First-principles data

## HfRuH3 [Cmcm], element: H
PET-OMat, harmonic (on a structure that the potential relaxed and DFT didn't) results
lowest zone-center optical phonon frequency (MLIP, imaginary shown as negative): 83 cm-1
ML-potential frequency of the top Gamma-point phonon excluding the LO shift: 1705 cm-1
lowest phonon frequency at cell-doubling wavevectors from a machine-learning potential (negative if imaginary): 63 cm-1
largest imaginary phonon frequency from a machine-learning potential (given as negative, 0 if none): 0 cm-1
phonon ω_max (MLIP): 1733 cm-1
mean phonon frequency ⟨ω⟩ (MLIP): 710 cm-1

## CaY2Se4 [I-42d]
r2SCAN+rVV10 results
pressure coefficient of the mean refractive index: 16.48 10⁻³ per GPa
max. stress optical coefficient (SOC): 8.93 per TPa
maximum acousto-optical figure of merit n⁶p²/(ρv³) for longitudinal sound waves: 22.25 10⁻¹⁵ s³/kg
maximum n⁷p²/(ρv) for Brillouin scattering: 917 10⁻⁹ m² s/kg

## 1T-NbS2
r2SCAN meta-GGA results
average volume per atom: 20.4 Å^3/atom

## RbAuCl3 [Pm-3m]
r2SCAN+rVV10 results
volumetric mass density: 4.98 g/cm^3
energy relative to competing phases: 33 meV atom⁻¹
atomisation energy per atom: 2.94 eV/atom
DOS at the Fermi level: 0.17 per eV per atom

## NaTlS [P4/nmm]
r2SCAN+rVV10 results
electron band mass: 0.30 m₀

## wolframite-type ScTaO4, temperature: 300, mass of: Sc, mass: 88.9
Boltzmann equation in r2SCAN, with Sc's mass set to 88.9 results
r2SCAN Boltzmann-transport lattice thermal conductivity κ_lat at 300 K, averaged over x, y and z, with the mass of one element artificially changed: 9.90 W m⁻¹ K⁻¹
maximum directional κ_L at 300 K from the r2SCAN phonon Boltzmann transport equation with one element's mass modified: 12.67 W m⁻¹ K⁻¹
lattice thermal conductivity along the least conductive direction at 300 K (BTE, r2SCAN, one element's atomic mass modified): 7.16 W m⁻¹ K⁻¹
lattice thermal conductivity anisotropy κ_max/κ_min at 300 K with one element's mass changed (BTE, r2SCAN): 1.77
κ_lat (avg., isotopically pure, 300 K, r2SCAN-BTE, mass of one element modified): 9.91 W m⁻¹ K⁻¹
mean relative phonon linewidth at 300 K (BTE, r2SCAN, one element's mass changed): 1.6 %

## MoSb2O6 [Pc]
HSE06 hybrid DFT results
calculated minimum direct band gap: 2.65 eV

## Nd4Ti3O12 [R-3]
DFT (PBEsol) results
average volume per atom: 11.7 Å^3/atom

## AgPbMgF7 [Pnma]
r2SCAN meta-GGA results
formation energy: -2.44 eV/atom

## AgAuS [Pbcm]
r2SCAN+rVV10 results
magnetization M: 0.00 Bohr magnetons per atom

## SnS [P2_1/m]
vdW-DF-cx results
formation energy: -0.51 eV/atom
measured: SnS (herzenbergite, Pnma): formation enthalpy = -24 kcal/mol

## ZnGaON [P3m1]
QSGW with the vertex results
QP energy gap at the vertex-corrected QSGW level: 3.63 eV
lowest direct QP bandgap (QSGW incl. vertex correction): 3.63 eV

## rhombohedral BaBiO3
HSE06 hybrid DFT results
calculated minimum direct band gap: 1.82 eV

## In2TeSe2 [Cc]
DFT (PBEsol) results
average volume per atom: 31.0 Å^3/atom

## ordered K0.75Na0.25Ge [Cmcm], temperature: 300
r2SCAN meta-GGA results
largest principal value of the r2SCAN BTE lattice thermal conductivity tensor at 300 K: 0.47 W m⁻¹ K⁻¹
worst-direction phonon thermal conductivity k_ph at 300 K (Boltzmann transport, r2SCAN): 0.29 W m⁻¹ K⁻¹
highest-to-lowest directional ratio of lattice thermal conductivity κ_l at 300 K obtained by solving the BTE with r2SCAN force constants: 1.62
isotope-pure κ_ph at T = 300 K, averaged over directions (BTE, r2SCAN): 0.36 W m⁻¹ K⁻¹
mode-averaged phonon linewidth normalized by frequency at 300 K with the r2SCAN meta-GGA: 7.7 %
relative coherence contribution to the lattice thermal conductivity at 300 K (r2SCAN): 44 %

## ZrV2O6F2 [P-3m1]
HSE06 hybrid DFT results
calculated VBM–CBM gap: 4.13 eV

## LiSi8 [Amm2]
r2SCAN meta-GGA results
average volume per atom: 18.4 Å^3/atom

## AgBaO2 [P4/mmm]
r2SCAN+rVV10 results
magnetization M: 0.00 Bohr magnetons per atom

## BiAuO2 [Cmcm]
r2SCAN, averaged at 300 K results
direction-averaged hole mass: 1.05 m₀

## Cs2SrP6 [P6/m]
r2SCAN+rVV10 with independent particles and HSE06's gap results
IPA optical dielectric constant: 6.69
variation of the optical absorption onset with polarisation: 0.70 eV
theoretical maximum solar cell efficiency for a film 500 nm thick: 15.0 %
optical absorption coefficient α at 589 nm: 1.01 per μm

## Li2SO4 [P4_2/mbc]
a learned potential, on a structure that the potential relaxed and DFT didn't results
MLIP-relaxed volume (no DFT relaxation): 11.78 Å^3/atom
MLFF formation energy E_form of the MLFF-optimised structure without DFT re-optimisation: -2.124 eV/atom
MLIP energy above competing phases (MLIP-relaxed structure, no DFT relaxation): 44 meV atom⁻¹
measured: Li2SO4 (P21/c): volume = 11.70 Å³/atom (diffraction), formation enthalpy = -1434 kJ/mol (298 K)

## ordered Na0.25Li0.75I [Pca2_1]
r2SCAN+rVV10 results
average volume per atom: 34.5 Å^3/atom

## SrHg2P2 [P-3m1]
r2SCAN+rVV10 results
average volume per atom: 23.8 Å^3/atom

## NaBa(N3)2F [I4/mcm]
r2SCAN+rVV10 results
magnetization M: 0.00 Bohr magnetons per atom